First-principles data

Compound  Symmetry  Case  Theory  Result  experiment
calcite-type indium orthoborate  -  -1% uniaxial deformation along [1-100]  DFT (r2SCAN)  lattice constant a 4.818 angstrom; cell length c 15.58 angstrom; calculated density 5.489 g/cm^3; ⟨d_NN⟩ 1.535 angstrom; minimum first-shell coordination distance d_min of In 2.165 angstrom; longest In–neighbour distance in the first coordination sphere 2.178 angstrom  unstrained InBO3 (calcite type, R-3c): a = 4.823, c = 15.456 Å
Hf2Zr2C3O  R-3m  -  DFT (r2SCAN)  lattice constant a 3.294 angstrom; cell length c 32.16 angstrom; calculated density 9.747 g/cm^3; ⟨d_NN⟩ 2.287 angstrom; minimum first-shell coordination distance d_min of O 2.393 angstrom; longest O–neighbour distance in the first coordination sphere 2.393 angstrom  -
CdMg7S6Se2  P3m1  biaxially strained by +2% in the (0001) plane  hybrid DFT (HSE06)  lattice constant a 4.154 angstrom; cell length c 26.18 angstrom; calculated density 2.686 g/cm^3; ⟨d_NN⟩ 2.480 angstrom; minimum first-shell coordination distance d_min of Cd 2.547 angstrom; longest Cd–neighbour distance in the first coordination sphere 2.561 angstrom  -
Ca2NiAu3Ga4  P-4m2  -  DFT (r2SCAN)  lattice constant a 4.215 angstrom; cell length c 10.84 angstrom; calculated density 8.700 g/cm^3; ⟨d_NN⟩ 2.673 angstrom; minimum first-shell coordination distance d_min of Ga 2.491 angstrom; longest Ga–neighbour distance in the first coordination sphere 2.618 angstrom  -
Mg2Y6N  Fm-3m  -  DFT (r2SCAN)  lattice constant a 9.891 angstrom; calculated density 4.091 g/cm^3; ⟨d_NN⟩ 2.643 angstrom; minimum first-shell coordination distance d_min of Y 2.399 angstrom; longest Y–neighbour distance in the first coordination sphere 2.399 angstrom  -
Ti2V2Si2C  Cm  at 9 GPa  DFT (r2SCAN)  lattice constant a 9.848 angstrom; cell parameter along the b axis 2.946 angstrom; cell length c 7.164 angstrom; calculated density 5.010 g/cm^3; ⟨d_NN⟩ 2.143 angstrom; minimum first-shell coordination distance d_min of Si 2.411 angstrom  -
BaSr3Zr4O12  P-42m  -0.5% biaxial strain in the (001) plane  DFT (r2SCAN)  lattice constant a 5.790 angstrom; cell length c 8.411 angstrom; calculated density 5.637 g/cm^3; ⟨d_NN⟩ 2.205 angstrom; minimum first-shell coordination distance d_min of Zr 2.086 angstrom; longest Zr–neighbour distance in the first coordination sphere 2.119 angstrom  -
Zr4RuPd  P4/mmm  -  DFT (r2SCAN)  lattice constant a 3.296 angstrom; cell length c 10.78 angstrom; calculated density 8.115 g/cm^3; ⟨d_NN⟩ 2.866 angstrom  -
Ag3AsS3 (silver thioarsenite)  R3c  -  DFT (r2SCAN)  lattice constant a 10.71 angstrom; cell length c 9.151 angstrom; calculated density 5.418 g/cm^3; ⟨d_NN⟩ 2.348 angstrom  a = 10.816, c = 8.695 Å (299 K, powder XRD), density 5.6 g/cm³ (proustite, 293 K)
CaSn2Te3  P-3m1  -  DFT (r2SCAN)  lattice constant a 4.521 angstrom; cell length c 11.14 angstrom; calculated density 5.562 g/cm^3; ⟨d_NN⟩ 3.197 angstrom  -
SnGe2STe2  Imm2  -  DFT (r2SCAN)  lattice constant a 4.088 angstrom; cell parameter along the b axis 6.029 angstrom; cell length c 13.35 angstrom; calculated density 5.566 g/cm^3; ⟨d_NN⟩ 2.734 angstrom  -
Zr4V5  I4/mmm  ferromagnetic (001) sheets with alternating magnetization  DFT-PBEsol  lattice constant a 9.867 angstrom; cell length c 3.123 angstrom; calculated density 6.769 g/cm^3; ⟨d_NN⟩ 2.647 angstrom  -
UCoGa5  P4/mmm  biaxially strained by +0.5% in the (001) plane  DFT (r2SCAN)  lattice constant a 4.223 angstrom; cell length c 6.605 angstrom; calculated density 9.101 g/cm^3; ⟨d_NN⟩ 2.598 angstrom; minimum first-shell coordination distance d_min of Co 2.465 angstrom; longest Co–neighbour distance in the first coordination sphere 2.465 angstrom  unstrained UCoGa5 (HoGa5Co type, P4/mmm): density 8.88 g/cm³ (single crystal, X-ray density, X-ray diffraction); unstrained UCoGa5 (P4/mmm): a = 4.233, c = 6.723 Å (diffraction)
orthorhombic CuGeO3  Pmma  -  r2SCAN+D3(BJ)  lattice constant a 8.201 angstrom; cell parameter along the b axis 2.945 angstrom; cell length c 4.840 angstrom; calculated density 5.232 g/cm^3; ⟨d_NN⟩ 1.792 angstrom; minimum first-shell coordination distance d_min of Cu 1.937 angstrom  a = 8.475, b = 2.943, c = 4.802 Å (on the paper's own axes), density 5.11 g/cm³
MgCd3S3Se  Pmmm  +0.75% biaxial strain in the (100) plane  hybrid DFT (HSE06)  lattice constant a 3.840 angstrom; cell parameter along the b axis 5.502 angstrom; cell length c 7.785 angstrom; calculated density 5.418 g/cm^3; ⟨d_NN⟩ 2.710 angstrom; minimum first-shell coordination distance d_min of S 2.696 angstrom  -
HfZr4N5  I4/mmm  -  DFT (r2SCAN)  lattice constant a 3.232 angstrom; cell length c 22.88 angstrom; calculated density 8.524 g/cm^3; ⟨d_NN⟩ 2.271 angstrom; minimum first-shell coordination distance d_min of Zr 2.286 angstrom; longest Zr–neighbour distance in the first coordination sphere 2.318 angstrom  -
C31H19N3  Cc  at 4.5 GPa  rVV10  lattice constant a 15.95 angstrom; cell parameter along the b axis 13.74 angstrom; cell length c 8.069 angstrom; calculated density 1.639 g/cm^3; ⟨d_NN⟩ 1.164 angstrom; minimum first-shell coordination distance d_min of H 1.080 angstrom  -
PdPtNi2Si4  P1  -  DFT (r2SCAN)  lattice constant a 3.451 angstrom; cell parameter along the b axis 5.327 angstrom; cell length c 5.855 angstrom; calculated density 8.195 g/cm^3; ⟨d_NN⟩ 2.329 angstrom  -
Cr3NbHf2N6  P3m1  P = 10 GPa  DFT-PBEsol  lattice constant a 3.045 angstrom; cell length c 14.16 angstrom; calculated density 10.08 g/cm^3; ⟨d_NN⟩ 2.091 angstrom; minimum first-shell coordination distance d_min of Nb 2.178 angstrom; longest Nb–neighbour distance in the first coordination sphere 2.183 angstrom  -
CaAuGa6  P4/mmm  P = 15 GPa  DFT (r2SCAN)  lattice constant a 4.042 angstrom; cell length c 8.177 angstrom; calculated density 8.148 g/cm^3; ⟨d_NN⟩ 2.511 angstrom; minimum first-shell coordination distance d_min of Ca 3.084 angstrom; longest Ca–neighbour distance in the first coordination sphere 3.261 angstrom  -
C10H11NTe  P-1  -  r2SCAN+D3(BJ)  lattice constant a 7.459 angstrom; cell parameter along the b axis 8.421 angstrom; cell length c 9.082 angstrom; calculated density 1.890 g/cm^3; ⟨d_NN⟩ 1.170 angstrom; minimum first-shell coordination distance d_min of C 1.070 angstrom  a = 7.886, b = 8.385, c = 9.336 Å (single crystal, 294 K, single-crystal X-ray diffraction, on the paper's own axes)
Y2ScAlN4  C2/m  -  DFT-PBEsol  lattice constant a 10.68 angstrom; cell parameter along the b axis 3.236 angstrom; cell length c 5.658 angstrom; calculated density 5.264 g/cm^3; ⟨d_NN⟩ 2.241 angstrom; β (conventional cell) 99.35 degrees  -
Cr2S3Se  P3m1  -  r2SCAN+D3(BJ)  lattice constant a 3.074 angstrom; cell length c 12.37 angstrom; calculated density 4.580 g/cm^3; ⟨d_NN⟩ 2.301 angstrom  -
Ca2MgAg4Ga3  P-4m2  -  DFT (r2SCAN)  lattice constant a 4.352 angstrom; cell length c 11.14 angstrom; calculated density 5.861 g/cm^3; ⟨d_NN⟩ 2.732 angstrom  -
La2Au2CuPt3  Cm  -  DFT (r2SCAN)  lattice constant a 10.83 angstrom; cell parameter along the b axis 4.349 angstrom; cell length c 6.960 angstrom; calculated density 13.37 g/cm^3; ⟨d_NN⟩ 2.711 angstrom; β (conventional cell) 90.64 degrees  -
KVCl6  F-43m  -1% uniaxial deformation along [111]  hybrid DFT (HSE06)  lattice constant a 9.873 angstrom; calculated density 2.090 g/cm^3; ⟨d_NN⟩ 2.400 angstrom; minimum first-shell coordination distance d_min of K 3.483 angstrom; longest K–neighbour distance in the first coordination sphere 3.512 angstrom; mean ε_trans 0.355 %  -
PdNiAu6  I4/mmm  biaxially strained by -2% in the (001) plane  DFT (r2SCAN)  lattice constant a 4.018 angstrom; cell length c 16.16 angstrom; calculated density 17.14 g/cm^3; ⟨d_NN⟩ 2.776 angstrom; minimum first-shell coordination distance d_min of Au 2.754 angstrom; longest Au–neighbour distance in the first coordination sphere 2.957 angstrom  -
MnFeSi2  P2_1  -  DFT (r2SCAN)  lattice constant a 4.486 angstrom; cell parameter along the b axis 4.503 angstrom; cell length c 4.501 angstrom; calculated density 6.100 g/cm^3; ⟨d_NN⟩ 2.282 angstrom; β (conventional cell) 90.61 degrees  -
AgGa2PSe2  I-4m2  biaxially strained by +0.5% in the (001) plane  hybrid DFT (HSE06)  lattice constant a 3.940 angstrom; cell length c 18.19 angstrom; calculated density 5.130 g/cm^3; ⟨d_NN⟩ 2.444 angstrom; minimum first-shell coordination distance d_min of P 2.378 angstrom; longest P–neighbour distance in the first coordination sphere 2.378 angstrom  -
Ti3Al3CN5  P3m1  -  DFT (r2SCAN)  lattice constant a 2.946 angstrom; cell length c 14.49 angstrom; calculated density 4.674 g/cm^3; ⟨d_NN⟩ 2.066 angstrom  -
CoNi2CuSn4  P3m1  -  DFT (r2SCAN)  lattice constant a 3.980 angstrom; cell length c 10.08 angstrom; calculated density 8.584 g/cm^3; ⟨d_NN⟩ 2.552 angstrom; minimum first-shell coordination distance d_min of Ni 2.505 angstrom; longest Ni–neighbour distance in the first coordination sphere 2.627 angstrom  -
Fe6CoSi  P4/mmm  biaxially strained by +1% in the (110) plane  DFT-PBEsol  lattice constant a 3.937 angstrom; cell length c 5.604 angstrom; calculated density 8.072 g/cm^3; ⟨d_NN⟩ 2.416 angstrom; minimum first-shell coordination distance d_min of Si 2.417 angstrom; longest Si–neighbour distance in the first coordination sphere 2.417 angstrom  -